According to r²SCAN+rVV10, RbKSrH4 (I4mm) has a volume of 23.0 Å3/atom.

In the lab, C9H9CuIN3 (P-1) shows a volume of 11.33 Å³/atom (100 K, diffraction). At the r²SCAN+rVV10 level, C9H9CuIN3 (P-1) shows a volume of 10.9 Å3/atom.